DFT results

PBEsol run on InGaAlN3 in Cm (remark: without LO-TO splitting) finished: ω_max(Γ) = 692 cm-1
HSE06+D3 run on 2H-WSe2 in P63/mmc, +2.25% shear strain between [1-100] and [11-20] finished: theoretical E_g (direct) = 2.037 eV, energy difference ΔE with respect to the unstrained lattice = 2.758 meV atom⁻¹, shearing stress (τ) = 1.944 GPa; vs experiment: WSe2 (P63/mmc): smallest direct gap = 1.69 eV (as the energy of the A exciton, extrapolated to 0 K, by reflectance contrast spectroscopy, on a flake 20 nm thick)